Computed values

When AuAg2Cu3 (Fmm2) is calculated with LAK (remark: doubtful), the density of states within about 0.2 eV of the Fermi level is 0.242 states/eV per atom.
When zinc hafnium oxide (ZnHfO₃) (R3c, no. 161) is calculated with DFT-PBE, the bulk modulus is 164 GPa.
We ran rev-vdW-DF2 on ScB3N4 (Pmm2) and found that its density is 2.923 g/cm³, its mean distance to the nearest neighbour is 1.507 Å, its lattice constant a is 2.628 Å, its lattice constant b is 5.183 Å, its lattice constant c is 5.564 Å and its mean distance from the Sc site to its 3 nearest neighbours is 1.963 Å.
We ran PET-OMat-S (machine-learned potential) on SnSi₄C₂Ge₃ (Cm, no. 8) (under uniaxial strain of +2% in the [001] direction) and found that its volume is 17.5 Å³ per atom.
When Sn₃GeO₈ (C2/m, no. 12) (under uniaxial strain of -1.6% in the [010] direction) is calculated with PBE0@PBE, the theoretical band gap is 3.55 eV.
When gallium aluminum nitride (Ga₂AlN₃) (P3m1, no. 156) (biaxially strained by +4.5% in the (0001) plane, cell otherwise fixed) is calculated with GW (G₀W₀@PBE), the theoretical smallest direct gap is 2.750 eV. As measured, Ga2AlN3 (alloy, P63mc) has a band gap of 4.09 eV (film, photoluminescence peak).
When Ta5Ti2C6Si (R3m) is calculated with SevenNet-l3i5 (machine-learned potential) (remark: without LO-TO splitting), the highest zone-center phonon frequency is 656 cm⁻¹.
When hafnium zirconium nickel silicide (Hf₂ZrNiSi₄) (Pm, no. 6) (under uniaxial strain of -1% in the [010] direction) is calculated with DFT-PBEsol, the volume is 15.9 Å³ per atom.
When silver indium niobium oxide (AgInNb₂O₇) (I4̄m2, no. 119) (at a pressure of 2.5 GPa) is calculated with HSE06+D3(BJ)-ATM, the theoretical band gap is 0.60 eV.
When niobium tungsten titanium oxide (NbWTi₂O₈) (Immm, no. 71) (under uniaxial strain of +4.5% in the [100] direction) is calculated with DFT-PBEsol, the density of states within about 0.4 eV of the Fermi level is 0.613 states/eV per atom, the energy relative to the unstrained cell is 17.45 meV/atom and the uniaxial stress, positive in tension is 11.47 GPa.
We ran PET-OMat-S (machine-learned potential) on sodium platinum boride (NaPt₃B) (P6/mmm, no. 191) and found that its formation energy is -0.44 eV per atom.
When purple plague (AuAl₂) is calculated with DFT-PBE, the volume is 18.5 Å³ per atom. As measured, it has a volume of 18.00 Å³/atom (diffraction).
We ran DFT-PBEsol on Pb6O (P-31c) (-3% biaxial strain in the (0001) plane) and found that its strain normal to the (0001) plane is 4.184 %.
We ran DFT (LDA) on GeSi2O6 (C2) (+0.5% biaxial strain in the (100) plane) (remark: doubtful) and found that its hole mass (harmonic mean over directions) is 3.528 m_e.
We ran PBE+D3(BJ) on SiS2 (P63/mmc) and found that its formation energy is -0.25 eV per atom. In experiments on SiS2 (Ibam), the formation enthalpy is -250.6 kJ/mol (298 K).
We ran DFT-PBEsol on lanthanum iron aluminum oxide (La₂FeAlO₆) (R3̄, no. 148) and found that its net magnetic moment is 0.50 μB per atom.
When a 2D sheet of stannic oxide (-1% in-plane uniaxial strain perpendicular to the shortest lattice vector) is calculated with vdW-DF2, the mean electron effective mass is 0.35 electron masses.
We ran AM05 on AuIn₂ intermetallic (P3̄m1, no. 164) and found that its volume is 22.5 Å³ per atom. As measured, AuIn2 (Fm-3m) has a volume of 22.91 Å³/atom (diffraction).
When Nb₂TaAsO₁₀ (Pm, no. 6) is calculated with DFT-r2SCAN, the formation energy is -2.43 eV per atom.
We ran DFT-r2SCAN on CuPt-ordered Ga2AsSb (R3m) (-1.5% uniaxial strain along [0001]) and found that its mean transverse strain is 0.296 %.
When Ca2Sc2CAs2 (P-6m2) (+2.4% uniaxial strain along [0001]) is calculated with DFT-PBE, the volume is 23.8 Å³ per atom.
When KLaSiS4 (P21/m) (-1.2% biaxial strain in the (001) plane) is calculated with vdW-DF-C09, the volume is 24.0 Å³ per atom.
When indium gallium arsenide (In₆GaAs₇) (R3m, no. 160) is calculated with SCAN (remark: doubtful: it includes the strain energy of another functional's geometry), the formation energy is -0.31 eV per atom.
We ran DFT-PBE on Cd₂PtZn intermetallic (P4/mmm, no. 123) and found that its density of states within about 0.2 eV of the Fermi level is 0.341 states/eV per atom and its mean Fermi velocity is 9.736 10⁵ m/s.